{"formula": "tetragonal ordered Mg0.5Zn0.5Ir2Ga", "sg": "P4/mmm, no. 123", "xc": "r2SCAN meta-GGA", "worst-axis resistivity scaling figure of merit ρ_0 × λ [×10⁻¹⁶ Ω m²]": 13.6}
{"formula": "hexagonal Sc3Zr3NiTe2", "sg": "P-62m, no. 189", "xc": "r2SCAN meta-GGA", "occupation n_5s per Te atom": 1.6, "band center ε_5s − E_F of occupied Te states [eV]": -12.78, "occupation n_5p per Te atom": 4.4, "band center ε_5p − E_F of occupied Te states [eV]": -4.64}
{"formula": "C12H16OSi", "sg": "P21", "xc": "r2SCAN+rVV10", "occupation n_1s per H atom": 0.6, "VBM-referenced center of mass of the occupied H 1s partial DOS [eV]": -5.06, "occupation n_3p per Si atom": 1.5, "VBM-referenced center of mass of the occupied Si 3p partial DOS [eV]": -2.99, "occupation n_2p per C atom": 3.0, "VBM-referenced center of mass of the occupied C 2p partial DOS [eV]": -4.55}
{"formula": "rhombohedral Cs3Na3PbBr8", "sg": "R-3m, no. 166", "xc": "r2SCAN + spin-orbit coupling", "spin splitting of the valence band [meV]": 0.00, "valence-band spin-splitting strength α_v [eV Å]": 0.00, "spin-orbit-induced spin splitting in the conduction band [meV]": 0.00, "spin-splitting parameter α of the conduction band [eV Å]": 0.00}
{"formula": "hexagonal Mg2Zn", "sg": "P6222, no. 180", "xc": "r2SCAN meta-GGA", "atomic volume [Å3/atom]": 19}
{"formula": "CrNbO4", "sg": "I41md", "xc": "HSE06 hybrid DFT", "calculated direct band gap [eV]": 3.61, "expt.": "CrNbO4 (alloy, P42/mnm): band gap = 2.39 eV (UV-vis diffuse reflectance)"}
{"formula": "rhombohedral AgVF6", "sg": "R-3m, no. 166", "xc": "r2SCAN meta-GGA", "bandgap (r2SCAN, SOC not included) [eV]": 1.66}
{"formula": "orthorhombic La2Pd3In5", "sg": "Cmc21, no. 36", "xc": "r2SCAN meta-GGA", "average Bader charge of La [e]": 1.45, "average Bader charge of Pd [e]": -1.06, "average Bader charge of In [e]": 0.06}
{"formula": "triclinic C10H20N4O3", "sg": "P-1, no. 2", "xc": "r2SCAN+rVV10", "effective electron mass along a direction 14° from [010] [m_0]": 0.92, "effective electron mass at 16° to the ab-plane normal [m_0]": 1.4, "electron effective mass m* along a direction tilted 14° from the reciprocal axis a* [m_0]": 1.8}
{"formula": "triclinic LiCmW2O8", "sg": "P-1, no. 2", "xc": "r2SCAN meta-GGA", "electron mass 24° off the [1−10] direction [m_0]": 6.6, "effective electron mass at 15° to the ab-plane normal [m_0]": 9.0, "electron mass 17° off the [110] direction [m_0]": 14}
{"formula": "tetragonal Y2MgIr4Ga3", "sg": "P-4m2, no. 115", "xc": "r2SCAN meta-GGA", "bulk modulus [GPa]": 139}
{"formula": "ThAl3", "sg": "P63/mmc", "xc": "r2SCAN meta-GGA", "Th 6d partial density of states at the Fermi level per eV per Th atom": 0.55, "Th 5f partial density of states at the Fermi level per eV per Th atom": 0.59, "Al 3p partial density of states at the Fermi level per eV per Al atom": 0.26}